First-principles data

[GGA-PBE] NaMn₇O₇F [P3m1, #156], under uniaxial strain of -0.8% in the [0001] direction (remark: not the ground state): net moment = 2.2 μB per atom
[LDA] Cs₄GaVAs₄ [I222, #23], biaxially strained by -1.2% in the (010) plane: net moment = 0.0 μB per atom
[GGA-PBE] Bi₂AlFeO₆ [R3, #146], lattice fixed to that of Bi₂RuFeO₆: net moment = 0.5 μB per atom
[r²SCAN] Eu2SnTiO6 [P4/mmm]: net moment = 1.4 μB per atom
[GGA-PBEsol] MnFePtNi [Pmmm, #47], shear strain of +6.75% between the [100] and [010] directions: net moment = 0.0 μB per atom
[PBE+U] spinel MnFe₂O₄: net moment = 0.7 μB per atom [measured: saturation moment per atom = 0.657 μB (spinel)]
[LDA+U] CrNbO₄ [I-4m2, #119], biaxially strained by +3% in the (001) plane: net moment = 0.5 μB per atom
[GGA-PBEsol] CoCl₂, isolated sheet, in-plane εxx = εyy = +2.4%: net moment = 1.0 μB per atom
[r²SCAN] Mn₂NH [R-3m, #166]: net moment = 1.4 μB per atom
[GGA-PBE] MoReTe₄ [P-6m2, #187]: net moment = 0.1 μB per atom
[GGA-PBEsol] MoCo₉ [P-6m2, #187]: net moment = 1.3 μB per atom
[GGA-PBE] FeNi₃B₂ [Fmm2, #42], biaxially strained by +0.75% in the (100) plane: net moment = 0.4 μB per atom
[PBE+U] Ni5AgF12 [Cmmm]: net moment = 0.1 μB per atom
[LDA] Cr₃TlB₄ [Pmmm, #47]: net moment = 0.1 μB per atom
[PBE+D3(BJ)] TiPt₃SSe₇ [P3m1, #156], biaxially strained by -2.4% in the (11-20) plane: net moment = 0.0 μB per atom
[rev-vdW-DF2] MnNiCl2I2 [Cm], +2.4% uniaxial strain along [001]: net moment = 1.2 μB per atom
[GGA-PBE] Fe₂RhCo [Cmmm, #65], ε_biax = +1.5% in the (100) plane, all other strains zero: net moment = 2.2 μB per atom
[GGA-PBEsol] MnRhNiGe [F-43m], on the lattice of MnRhNiSn: net moment = 1.1 μB per atom
[PBE+U] LaGdV₂O₆ [P4/mmm, #123], under 4 GPa (remark: not the ground state; doubtful): net moment = 0.9 μB per atom
[PW91] RuCo [Cmmm, #65]: net moment = 1.1 μB per atom
[LDA (VWN)] B2 MnPd [Pm-3m]: net moment = 0.0 μB per atom
[LDA] pyrochlore Y₂Mn₂O₇: net moment = 0.5 μB per atom [measured: saturation moment per atom = 0.4818 μB (powder, 5 K, magnetization versus field)]
[GGA-PBEsol] CrFe₄ [C2/m, #12], +3.6% [001] uniaxial strain, lateral dimensions fixed (remark: doubtful): net moment = 1.6 μB per atom
[LDA] Mn₂CoNi [Pmmm, #47], biaxially strained by -2% in the (001) plane: net moment = 0.0 μB per atom
[r²SCAN] WTi₂ReS₈ [P-6m2, #187], biaxially strained by +1.6% in the (0001) plane: net moment = 0.1 μB per atom
[HSE] Li₂VSe₂ [P-4m2, #115], magnetic ordering: ferromagnetic: net moment = 0.6 μB per atom
[GGA-PBE] TiAgCoAl [P4mm]: net moment = 0.2 μB per atom
[r²SCAN+rVV10] L11 NiCu [R-3m, #166] (remark: doubtful): net moment = 0.1 μB per atom
[GGA-PBEsol] Pt₄FeAl₃ [P3m1, #156]: net moment = 0.3 μB per atom
[r²SCAN] Rb₃Cr₅O₉ [P31m, #157]: net moment = 0.9 μB per atom
[GGA-PBEsol] NdMo6Se8 [R-3]: net moment = 0.2 μB per atom
[LDA] VReS₃Se [P3m1, #156], lattice fixed to that of MoReS₃Se: net moment = 0.0 μB per atom